DFT results

According to r²SCAN, MnCoSi [P63/mmc] has a calculated energy band gap of 0.00 eV.

According to GLLB-SC, monoclinic MgSSeZn [Pm, no. 6] (SL with (m, n) = (2, 2)) has a calculated energy band gap of 3.38 eV.

At the revPBE level, FeNiB2 [Pmc21] (1 + 1 superlattice) shows a calculated energy band gap of 0.00 eV.

At the RPBE level, body-centered cubic wolfram shows a calculated energy band gap of 0.00 eV. In experiments on W (Im-3m), the band gap is 0 eV (a metal, no gap).

At the HSE level, a two-dimensional (2D) nanosheet of ordered GaTe0.5Se0.5 (bilayer, parallel stacking, Te over Se) shows a calculated energy band gap of 1.67 eV.

At the r²SCAN level, LaYO3 [P-3m1] (2 + 2 superlattice) shows a calculated energy band gap of 4.08 eV.

According to r²SCAN, tetragonal ordered Ga0.5Al0.5N [I-42d, no. 122] has a calculated energy band gap of 3.22 eV.

According to PW91, hexagonal MoN2Ti [P-6m2, no. 187] has a calculated energy band gap of 0.00 eV.

According to WC, AlBN2 [P3m1] has a calculated energy band gap of 4.14 eV.

At the HSE06@PBE level, AlGaAsP [Pmm2] (2 + 2 superlattice) shows a calculated energy band gap of 2.17 eV.

According to GGA-PBE, monoclinic Mg4S2SeTe [Pm, no. 6] has a calculated energy band gap of 1.94 eV.

At the HSE level, cubic dicesium selenide (Cs2Se) [Fm-3m, no. 225] shows a calculated energy band gap of 2.75 eV.

According to HSE06@PBE, tetragonal Mg4SSe2Te [I-42m, no. 121] has a calculated energy band gap of 3.21 eV.

At the PBE0@PBE level, Y2TlInO2Se2 [Pmm2] (1 + 1 superlattice) shows a calculated energy band gap of 1.57 eV.

At the LDA (VWN) level, a sheet of GeC (two layers, turned 180°, C over C) shows a calculated energy band gap of 1.63 eV.

At the HSE06@PBE level, rhombohedral gallium monophosphide (GaP) [R-3m, no. 166] shows a calculated energy band gap of 1.47 eV. As measured, GaP (F-43m) has a band gap of 2.27 eV.

According to GW (G0W0@PBE), trigonal BiF2LaTe2 [P3m1, no. 156] (SL with (m, n) = (1, 1)) (remark: doubtful: differences from other cells or methods may come from unequal k-meshes, smearings or other settings) has a calculated energy band gap of 1.95 eV.

At the HSE06@PBE level, rhombohedral Br3Cl3Cs2Sn [R-3m, no. 166] (SL with (m, n) = (2, 2)) shows a calculated energy band gap of 2.94 eV.

According to GGA-PBE, tetragonal Cr2N4TiZr [P4/mmm, no. 123] (SL with (m, n) = (2, 2)) has a calculated energy band gap of 0.00 eV.

According to GGA-PBEsol, anatase-type ZrO2 [I41/amd] has a calculated energy band gap of 3.89 eV. Experimentally, ZrO2 (phase not stated) has a band gap of 5.83 eV.

According to PW91, hexagonal ordered Hf0.5Ti0.5C [P-6m2, no. 187] has a calculated energy band gap of 0.00 eV.

At the PBE+D3(BJ) level, a sheet of Bi2SSe2 shows a calculated energy band gap of 1.00 eV.

According to PBE+D3(BJ), a sheet of Bi2Te3 (two layers, parallel, Te over Te) has a calculated energy band gap of 0.79 eV.

At the WC level, monoclinic Ge4NiPd2Pt [Pm, no. 6] (SL with (m, n) = (2, 2)) shows a calculated energy band gap of 0.00 eV.